Calculated properties

compound	space group	system	method	remark	calculated band gap [eV]	lab value
InAl2N2As	P3m1	(11-20) surface, 7.0 Å film	LDA	doubtful: the gap is so narrow that the bands may be crossed or inverted	0.14	-
(010) Al1 B1 N2 surface	Cm, monoclinic	5.3 Å thin film	HSE06@PBE	-	3.22	-
H-lanthanum borate	P21/m, monoclinic	-	HSE06	-	6.26	-
LiTaO3 (lithium tantalate)	C2/m, monoclinic	-	PBEsol	-	4.20	LiTaO3 (R3c): band gap 4.5 eV (UV absorption edge)
CsLiBr2	P4/nmm	(100) surface, 10.5 Å film	HSE06@PBE	-	5.36	-
Mg2Ge (magnesium germanide)	-	(111) slab, thickness ≈ 11 Å	PBE	-	0.51	-
Cs3 Rb1 Se6	Cm, monoclinic	-	rSCAN	-	0.90	-
Ag2 Ge1 S3	Cmc21, orthorhombic	-	HSE06@PBE	-	1.57	optical gap 2.04 eV (extrapolated as for an indirect gap, at an unstated temperature, by diffuse reflectance, on a polycrystalline sample)
(001) F1 Li4 N1 surface	I41/a, tetragonal	4.9 Å thin film	HSE06	-	1.51	-
Mo4 S6 Se1 Te1	-	two-dimensional (2D) nanosheet	WC	-	1.59	-
(110) Hf1 S4 Sn1 surface	Imma, orthorhombic	5.1 Å thin film	HSE06@PBE	-	2.13	-
(010) Pb6 S1 Se5 surface	C2/m, monoclinic	19.7 Å thin film	HSE06@PBE	-	0.73	-
As2 Li1 Sn2	-	(11-20) slab, thickness of about 8 Å, with substitution of the outermost Sn by Ga	PBEsol	-	0.00	-
(11-20) C1 Si7 surface	P3m1, trigonal	7.3 Å thin film	WC	-	0.41	-
Cd1 Mg8 O10 Zn1	R-3m, rhombohedral	-	PBE	-	2.23	-
(100) B1 La1 Ni1 P1 surface	P4/nmm, tetragonal	12.1 Å thin film	PBE	-	0.00	-
ZrSn2S6	C2/m	sheet, 2 layers	GLLB-SC	-	2.03	-
In4 S1 Se1 Te2	Cm, monoclinic	-	r2SCAN+D3(BJ)	-	0.57	-
(110) half-Heusler LiCdAs surface	-	4.5 Å thin film	PBEsol+D3(BJ)	-	0.98	-
Hf3 S3 Se1 Te2	P31m, trigonal	-	LDA (VWN)	-	0.00	-
Lu2AlGaO6	Cm	-	HSE06@PBE	-	5.62	-
CdI2-type tin diselenide	-	two-dimensional (2D) nanosheet, 1 monolayer	HSE03	-	1.23	bulk SnSe2 (P-3m1): band gap 1.0 eV
Al1 Ga1 Hf1 Sc1	Imma, orthorhombic	-	PW91	-	0.00	-
ScAuGe	P63mc	(11-20) surface, 4.4 Å film	PBEsol	-	0.00	-